First-principles data

* Nb1 O2 (P2<sub>1</sub>/c): r2SCAN RMS displacement per Cartesian direction of O atoms at 0 K 5.6 pm, RMS displacement per Cartesian direction of O atoms at 300 K 7.8 pm, RMS displacement per Cartesian direction of Nb atoms at 0 K 3.1 pm, RMS displacement per Cartesian direction of Nb atoms at 300 K 5.7 pm
* Ba3Ge2B6O16 (P-1), holes: HSE06 + spin-orbit coupling (remark: The holes are so heavy that they may hop rather than move in bands, which the calculation assumes) maximum power factor per unit relaxation time (PF/τ) at 300 K 5.9 ×10¹⁰ W/(m K² s), maximum power factor per unit relaxation time (PF/τ) at 600 K 5.9 ×10¹⁰ W/(m K² s), maximum power factor per unit relaxation time (PF/τ) at 900 K 5.3 ×10¹⁰ W/(m K² s)
* Ba3Hf2O5S2 (I4/mmm), holes: HSE06 + spin-orbit coupling absolute Seebeck coefficient S(T = 300 K) at doping level N = 1e+18 cm⁻³ 663 μV/K, absolute Seebeck coefficient S(T = 300 K) at doping level N = 1e+19 cm⁻³ 467 μV/K, absolute Seebeck coefficient S(T = 300 K) at doping level N = 1e+20 cm⁻³ 283 μV/K, absolute Seebeck coefficient S(T = 300 K) at doping level N = 1e+21 cm⁻³ 121 μV/K
* CuSeO3 (P21/c), at 300 K: r2SCAN+rVV10 phonon frequency below which 50% of the heat is carried 49 cm⁻¹, phonon frequency below which 90% of the heat is carried 153 cm⁻¹
* La4Al6O15 (C2/c): r2SCAN (remark: without LO-TO splitting) maximum zone-center phonon frequency (no LO-TO splitting) 900 cm⁻¹
* PrAl3(BO3)4 (C2/c): r2SCAN slope of ω(P) for the highest-energy phonon 5.2 cm-1/GPa, mode Grüneisen parameter γ(ω<sub>max</sub>) 0.69, lowest mode Grüneisen constant from 50 cm-1 upwards -6.3, bulk modulus B 187 GPa
* Lu2 O3 (R-3c): r2SCAN relative change in cell parameter a (%) for a relative volume change of 1% 0.25, percentage change in lattice constant c for a volume change of 1% 0.51
* CuS2F (C2221): r2SCAN+rVV10 mean atomic volume 15.7 A^3/atom
* Ag2 Cd1 Ge1 Te4 (I-4): r2SCAN+rVV10 mean atomic volume 31.7 A^3/atom
* rock-salt SrO (Fm-3m): r2SCAN avg. on-site spring constant k of Sr 123 N/m, avg. on-site spring constant k of O 90 N/m
* C<sub>3</sub>H<sub>5</sub>N<sub>5</sub>O<sub>3</sub>Zn (Cc): r2SCAN+rVV10 and r2SCAN centre wavenumber of the strongest Raman band 719 cm⁻¹, area percentage of the strongest Raman peak 11, scattering efficiency per unit path length and solid angle of the strongest Raman peak 55 ×10⁻⁹ per cm per sr, spectrally integrated Raman efficiency (all bands) 490 ×10⁻⁹ per cm per sr, average high-frequency dielectric constant ε<sub>∞</sub> 2.79
* B1 CaS, at 600 K: r2SCAN frequency below which phonons contribute 50% of κ<sub>L</sub> in 100 nm grains 140 cm⁻¹, frequency below which phonons contribute 90% of κ<sub>L</sub> in 100 nm grains 222 cm⁻¹
* ullmannite-type NiSbSe: r2SCAN ħΩ_p 2.9 eV, root-mean-square Fermi velocity 0.34 ×10⁶ m/s, ħω_ln 16 meV, ħω̄_2 19 meV, λ⟨ω²⟩ 94 meV², energy below which phonons contribute 50% of the EPC constant λ 17 meV
* pseudowollastonite-type BaGeO<sub>3</sub>, p-type conduction: HSE06 + spin-orbit coupling (remark: The holes are so heavy that they may hop rather than move in bands, which the calculation assumes) absolute Seebeck coefficient S(T = 600 K) at doping level N = 1e+18 cm⁻³ 810 μV/K, absolute Seebeck coefficient S(T = 600 K) at doping level N = 1e+19 cm⁻³ 612 μV/K, absolute Seebeck coefficient S(T = 600 K) at doping level N = 1e+20 cm⁻³ 413 μV/K, absolute Seebeck coefficient S(T = 600 K) at doping level N = 1e+21 cm⁻³ 216 μV/K
* Sr2Ca2BiSbO (I4mm): r2SCAN + spin-orbit coupling (remark: The undoped crystal's own electrons and holes change the coefficient by 10 μV/K or more up to 10¹⁸ per cm³ at 900 K, and the second set's often at heavier doping and lower temperature too. Those values hang on the gap, and on giving electrons and holes the same relaxation time. r2SCAN usually makes a gap too narrow. HSE06 gives these bands a gap of 0.90 eV) a-axis electrical conductivity per relaxation time σ/τ of the undoped material at 600 K 0.0043 ×10¹⁸ per Ω m s, a-axis electrical conductivity per relaxation time σ/τ of the undoped material at 900 K 0.079 ×10¹⁸ per Ω m s, intrinsic σ/τ along c at 600 K 0.00056 ×10¹⁸ per Ω m s, intrinsic σ/τ along c at 900 K 0.012 ×10¹⁸ per Ω m s
* Sb1 Sc1 Se3 (R3m), p-type conduction: r2SCAN + spin-orbit coupling (remark: The undoped crystal's own electrons and holes change the coefficient by 10 μV/K or more up to 10¹⁸ per cm³ at 900 K, and the second set's often at heavier doping and lower temperature too. Those values hang on the gap, and on giving electrons and holes the same relaxation time. r2SCAN usually makes a gap too narrow. HSE06 gives these bands a gap of 0.98 eV) absolute Seebeck coefficient S(T = 900 K) at doping level N = 1e+18 cm⁻³ 454 μV/K, absolute Seebeck coefficient S(T = 900 K) at doping level N = 1e+19 cm⁻³ 400 μV/K, absolute Seebeck coefficient S(T = 900 K) at doping level N = 1e+20 cm⁻³ 213 μV/K, absolute Seebeck coefficient S(T = 900 K) at doping level N = 1e+21 cm⁻³ 58 μV/K
* ZnGaAsS (R3m): r2SCAN (remark: signs depend on the cell's orientation) NLO coefficient d33 -40.9 pm/V, NLO coefficient d22 27.0 pm/V, NLO coefficient d31 14.3 pm/V
* Nb9 O25 V1 (I-4), conduction-band electrons: HSE06 + spin-orbit coupling absolute Seebeck coefficient S(T = 300 K) at doping level N = 1e+18 cm⁻³ -583 μV/K, absolute Seebeck coefficient S(T = 300 K) at doping level N = 1e+19 cm⁻³ -385 μV/K, absolute Seebeck coefficient S(T = 300 K) at doping level N = 1e+20 cm⁻³ -183 μV/K, absolute Seebeck coefficient S(T = 300 K) at doping level N = 1e+21 cm⁻³ -26 μV/K
* Y2MgSe4 (Fd-3m), holes: r2SCAN + spin-orbit coupling absolute Seebeck coefficient S(T = 600 K) at doping level N = 1e+18 cm⁻³ 628 μV/K, absolute Seebeck coefficient S(T = 600 K) at doping level N = 1e+19 cm⁻³ 430 μV/K, absolute Seebeck coefficient S(T = 600 K) at doping level N = 1e+20 cm⁻³ 238 μV/K, absolute Seebeck coefficient S(T = 600 K) at doping level N = 1e+21 cm⁻³ 86 μV/K
* LiH<sub>4</sub>IO<sub>6</sub>·H<sub>2</sub>O (P-1): r2SCAN and r2SCAN+rVV10 largest ω<sub>LO</sub> among the polar modes 3700 cm⁻¹
* BaIn2F8 (C2/m), at 300 K: r2SCAN a-axis lattice thermal conductivity 3.1 W/m·K, lattice contribution to the b-axis thermal conductivity 2.4 W/m·K, phonon thermal conductivity parallel to c 3.5 W/m·K
* O12 Sn1 V4 (C2), conduction-band electrons: r2SCAN + spin-orbit coupling (remark: The electrons are so heavy that they may hop rather than move in bands, which the calculation assumes) absolute Seebeck coefficient S(T = 900 K) at doping level N = 1e+18 cm⁻³ -824 μV/K, absolute Seebeck coefficient S(T = 900 K) at doping level N = 1e+19 cm⁻³ -626 μV/K, absolute Seebeck coefficient S(T = 900 K) at doping level N = 1e+20 cm⁻³ -427 μV/K, absolute Seebeck coefficient S(T = 900 K) at doping level N = 1e+21 cm⁻³ -229 μV/K
* Cl1 Mo1 Na3 O4 (P4/nmm): r2SCAN mean vibrational wavenumber of the Na sublattice 180 cm⁻¹, mean vibrational wavenumber of the Mo sublattice 289 cm⁻¹, mean vibrational wavenumber of the O sublattice 418 cm⁻¹, mean vibrational wavenumber of the Cl sublattice 156 cm⁻¹
* 2H-CuAlO<sub>2</sub>, at 300 K: r2SCAN a-axis lattice thermal conductivity 56 W/m·K, lattice contribution to the b-axis thermal conductivity 56 W/m·K, phonon thermal conductivity parallel to c 81 W/m·K; vs measured: CuAlO2 (delafossite, R-3m): thermal conductivity 3.5 W/(m K) (298 K)
* stibioclaudetite (SbAsO<sub>3</sub>) (P2<sub>1</sub>/c), conduction-band electrons: r2SCAN + spin-orbit coupling absolute Seebeck coefficient S(T = 900 K) at doping level N = 1e+18 cm⁻³ -721 μV/K, absolute Seebeck coefficient S(T = 900 K) at doping level N = 1e+19 cm⁻³ -523 μV/K, absolute Seebeck coefficient S(T = 900 K) at doping level N = 1e+20 cm⁻³ -326 μV/K, absolute Seebeck coefficient S(T = 900 K) at doping level N = 1e+21 cm⁻³ -145 μV/K
* CaF2 (P42/mnm): r2SCAN (remark: without LO-TO splitting) maximum zone-center phonon frequency (no LO-TO splitting) 435 cm⁻¹; vs measured: CaF2 (fluorite, Fm-3m): highest zone-centre phonon 323 cm⁻¹ (single crystal, 300 K, Raman spectroscopy)
* As4 Ca3 In2 (Pnnm), p-type conduction: HSE06 + spin-orbit coupling absolute Seebeck coefficient S(T = 600 K) at doping level N = 1e+18 cm⁻³ 445 μV/K, absolute Seebeck coefficient S(T = 600 K) at doping level N = 1e+19 cm⁻³ 256 μV/K, absolute Seebeck coefficient S(T = 600 K) at doping level N = 1e+20 cm⁻³ 116 μV/K, absolute Seebeck coefficient S(T = 600 K) at doping level N = 1e+21 cm⁻³ 52 μV/K
* Ba1 Mg1 O7 Te2 (Ama2): r2SCAN ε<sub>s</sub> 13.8
* Cd1 Se1 Te1 Zn1 (Cc): r2SCAN+rVV10 and r2SCAN centre wavenumber of the strongest Raman band 59 cm⁻¹, area percentage of the strongest Raman peak 33, scattering efficiency per unit path length and solid angle of the strongest Raman peak 330 ×10⁻⁹ per cm per sr, spectrally integrated Raman efficiency (all bands) 1000 ×10⁻⁹ per cm per sr, average high-frequency dielectric constant ε<sub>∞</sub> 7.17
* Ba3 O12 Sr1 Ti4 (I4mm), p-type conduction: HSE06 + spin-orbit coupling absolute Seebeck coefficient S(T = 900 K) at doping level N = 1e+18 cm⁻³ 762 μV/K, absolute Seebeck coefficient S(T = 900 K) at doping level N = 1e+19 cm⁻³ 564 μV/K, absolute Seebeck coefficient S(T = 900 K) at doping level N = 1e+20 cm⁻³ 367 μV/K, absolute Seebeck coefficient S(T = 900 K) at doping level N = 1e+21 cm⁻³ 180 μV/K
* Sb2AsSe2 (C2/m): HSE06 + spin-orbit coupling number density of carriers of each sign without doping at 300 K 2.6e+16 per cm³, number density of carriers of each sign without doping at 600 K 1.2e+18 per cm³, number density of carriers of each sign without doping at 900 K 6.4e+18 per cm³
* Mg2 O4 Sn1 (P4<sub>1</sub>22): r2SCAN largest squared electromechanical coupling factor for thickness-shear vibration 0.0 %, maximum clamped-film piezoelectric constant e<sub>31</sub>,f 0.01 C m⁻², energy-harvesting figure of merit FOM_max 0 GPa